DFT results

Q: What does HSE06 give for Pt15RuAsS15 (space group P1)?
A: The computed energy gap is 0.97 eV.

Q: What does r2SCAN give for YFe2Si2 (space group I4/mmm)?
A: The compression modulus is 129 GPa.

Task: estimate the r2SCAN+U result for Cm2MoO6 (space group P212121).
Answer: computed minimum vertical gap between the valence and conduction bands 1.87 eV

Q: What does HSE06 give for LiMgZnBeScSe5 (space group P1)?
A: The computed minimum vertical gap between the valence and conduction bands is 2.27 eV.

Task: estimate the r2SCAN result for the (010) Pt3Ga2GeSi3 surface (space group Pmmn).
Answer: electron work function 4.87 eV

Task: estimate the r2SCAN result for ScBO3 (space group Cmcm).
Answer: computed energy gap 4.56 eV

Task: estimate the HSE06 result for spinel HgIn2S4.
Answer: computed minimum vertical gap between the valence and conduction bands 1.70 eV and computed Eg (with SOC) 1.42 eV
When it is measured, the smallest direct gap is 1.75 eV (optical reflection) and the band gap is 2.0 eV (spinel, 300 K, direct, optical).

Q: What does HSE06 give for RbYHf2O6 (space group P4/mmm)?
A: The computed energy gap is 4.36 eV.